formula & case & theory & remark & result & experiment \\
\hline
perovskite BaTiO3 with 1 Mg for Ba in 8 formula units & stress-free, space group P4mm, pseudocubic axes a ≤ b ≤ c & PBEsol & not checked against measurements & lattice constant a 3.928 Å; lattice constant b 3.928 Å; lattice constant c 4.113 Å; volume per formula unit 63.47 Å³; mean bond angle at the anions that join octahedra 171.3 degrees & - \\
anatase TiO₂:Hf (2 Hf_Ti per 8 f.u.) & one quasi-random cell, stress-free, space group P-1, the ideal anatase cell's axes a ≤ b & PBEsol & not checked against measurements; functionals give different space groups & lattice constant a 3.817 Å; lattice constant b 3.823 Å; lattice constant c 9.848 Å; volume per formula unit 35.92 Å³; largest deviation of a cell angle from 90° 0.1 degrees & - \\
perovskite-type CaTiO₃ co-doped on the Ti sublattice with 1 Sc and 1 Ta per 8 formula units & lowest arrangement found, stress-free, space group P1, pseudocubic axes a ≤ b ≤ c & r2SCAN+rVV10 & not checked against measurements & lattice constant a 3.831 Å; lattice constant b 3.844 Å; lattice constant c 3.851 Å; volume per formula unit 56.69 Å³; mean bond angle at the anions that join octahedra 152.5 degrees; largest deviation of a cell angle from 90° 1.2 degrees & - \\
Sc-doped layered hexagonal GaN (37.5% of cation sites, layers held flat) & stress-free, one quasi-random Ga30Sc18N48 cell & LDA & - & lattice constant a 3.441 Å; lattice constant c 4.474 Å & - \\
rutile-phase TiO₂ containing 1 Er in place of Ti and 1 F in place of O per 8 formula units & lowest arrangement found, stress-free, space group Cm, the ideal rutile cell's axes a ≤ b & PBEsol & not checked against measurements & lattice constant a 4.689 Å; lattice constant b 4.689 Å; lattice constant c 3.007 Å; volume per formula unit 33.02 Å³; largest deviation of a cell angle from 90° 2.8 degrees & - \\
AlN with dual cation substitution by Mg (25%) and Mo (8.33%) in the layered-hexagonal (h-BN-type) phase, layers held planar & stress-free, one quasi-random Al32Mg12Mo4N48 cell & PBEsol & not checked against measurements & lattice constant a 3.393 Å; lattice constant c 4.222 Å & - \\
Yb-doped layered hexagonal AlN (25% of cation sites, layers held flat) & stress-free, one quasi-random Al36Yb12N48 cell & LDA & not checked against measurements & lattice constant a 3.421 Å; lattice constant c 4.351 Å & - \\
cation-anion co-doped bulk AlN in the graphite-like hexagonal phase (sheets held planar, Ca replacing 4.17% of cations and O replacing 4.17% of anions) & stress-free, one quasi-random Al46Ca2N46O2 cell & r2SCAN & not checked against measurements & lattice constant a 3.312 Å; lattice constant c 4.199 Å & - \\
perovskite (SrTiO₃)_4 containing 1 Ti-site Al and 1 O-site F & lowest arrangement found, stress-free, space group P4, pseudocubic axes a ≤ b ≤ c & r2SCAN+rVV10 & not checked against measurements & lattice constant a 3.853 Å; lattice constant b 3.853 Å; lattice constant c 3.913 Å; volume per formula unit 58.09 Å³; mean bond angle at the anions that join octahedra 175.1 degrees & - \\
vacancy-compensated Sc-doped ZnO in the layered hexagonal phase, kept flat, with 4.17% Sc and 2.08% vacancies per cation site & stress-free, one quasi-random Zn45Sc2O48 cell & LDA & - & lattice constant a 3.381 Å; lattice constant c 4.416 Å & - \\
wurtzite AlN co-doped with Zn (8.33% of cation sites) and Zr (8.33% of cation sites) & (0001) film at +2% biaxial strain, one quasi-random Al40Zn4Zr4N48 cell & r2SCAN+rVV10 & not checked against measurements & lattice constant a 3.228 Å; lattice constant c 4.936 Å & - \\
vacancy-compensated Ti-doped Al₀.₇₅Sc₀.₂₅N in the layered hexagonal phase, kept flat, with 12.5% Ti and 4.17% vacancies per cation site & stress-free, one quasi-random Al28Sc12Ti6N48 cell & LDA & not checked against measurements & lattice constant a 3.397 Å; lattice constant c 4.224 Å & - \\
rutile TiO2 with 4 Ga for Ti and 2 O vacancies in 8 formula units & lowest arrangement found, stress-free, space group P1, the ideal rutile cell's axes a ≤ b & PBEsol & not checked against measurements; the rutile cell is probably only metastable & lattice constant a 4.533 Å; lattice constant b 4.605 Å; lattice constant c 3.005 Å; volume per formula unit 31.35 Å³; largest deviation of a cell angle from 90° 0.6 degrees & - \\
hexagonal GaN (layered, basal planes fixed flat) with 18.8% Zn cation-site occupancy and a compensating N-site vacancy fraction of 6.25% & stress-free, one quasi-random Ga39Zn9N45 cell & LDA & not checked against measurements & lattice constant a 3.324 Å; lattice constant c 4.572 Å & - \\
hexagonal GaN (layered, basal planes fixed flat) with 12.5% Be cation-site occupancy and a compensating N-site vacancy fraction of 4.17% & stress-free, one quasi-random Ga42Be6N46 cell & PBEsol & not checked against measurements & lattice constant a 3.283 Å; lattice constant c 4.679 Å & - \\
Ruddlesden-Popper Ba3Zr2O7 & (001) film at +2% biaxial strain, space group Cmcm, the ideal Ruddlesden-Popper cell's axes a ≤ b & r2SCAN+rVV10 & not checked against measurements & lattice constant a 4.275 Å; lattice constant b 4.275 Å; lattice constant c 21.517 Å; volume per formula unit 196.64 Å³; mean bond angle at the anions that join octahedra 178.0 degrees & - \\
AlN with dual cation substitution by Zn (8.33%) and Si (8.33%) in the layered-hexagonal (h-BN-type) phase, layers held planar & clamped to the wurtzite phase's (0001) plane at -3% biaxial strain, one quasi-random Al40Zn4Si4N48 cell & PBEsol & not checked against measurements & lattice constant a 3.016 Å; lattice constant c 4.763 Å & - \\
tetragonal Bi₂Pd & - & RPBE & without dispersion, so weakly bound layers or chains may lie too far apart; the lattice has imaginary phonons at 295 K in one or more functionals & lattice constant a 3.449 Å; lattice constant c 13.282 Å & a = 3.369, c = 12.98 Å (tetragonal beta phase, single crystal, X-ray diffraction) \\
wurtzite AlN co-doped with Mg (16.7% of cation sites) and Ti (16.7% of cation sites) & (0001) film at +2% biaxial strain, one quasi-random Al32Mg8Ti8N48 cell & r2SCAN & not checked against measurements & lattice constant a 3.253 Å; lattice constant c 4.915 Å & - \\
rutile TiO₂ & (001) film strained 50% of the way to the lattice of IrO2, space group P42/mnm, the ideal rutile cell's axes a ≤ b & PBEsol & not checked against measurements & lattice constant a 4.533 Å; lattice constant b 4.533 Å; lattice constant c 2.965 Å; volume per formula unit 30.46 Å³ & - \\
sphalerite-type GaN with Mg and Ti occupying 12.5% and 12.5% of the cation sublattice, respectively & stress-free, one quasi-random Ga36Mg6Ti6N48 cell & r2SCAN & not checked against measurements & lattice constant a 4.535 Å & - \\
polar orthorhombic (Pca21) HfO₂ with Sc on 12.5% of the cation sites and compensating vacancies on 3.12% of the O sites & (001) film at -2% biaxial strain, one quasi-random Hf28Sc4O62 cell & PBEsol & not checked against measurements & lattice constant a 5.098 Å; lattice constant b 4.927 Å; lattice constant c 5.121 Å & - \\
random zinc-blende Ga0.5Al0.5P alloy & - & r2SCAN & - & lattice constant a 5.466 Å; mean Al-P bond length 2.368 Å; mean Ga-P bond length 2.366 Å & - \\
ZnO (wurtzite), Cd content 25% of cation sites & (0001) film at +3% biaxial strain, one quasi-random Zn36Cd12O48 cell & r2SCAN & not checked against measurements & lattice constant a 3.430 Å; lattice constant c 5.117 Å & - \\